| Compound | Symmetry | System | Theory | Remark | Computed direct band gap [eV] | measured |
|---|---|---|---|---|---|---|
| ordered Ga₀.₅Al₀.₅As | Cm | - | HSE06@PBE | - | 1.652 | - |
| CdCl₂ | P4̄m2 | 2D slab, 2L | PBE0@PBE | doubtful: the cell may not be fully relaxed | 5.502 | bulk CdCl2 (R-3m): band gap 6.4 eV (single crystal, near-normal-incidence reflectance) |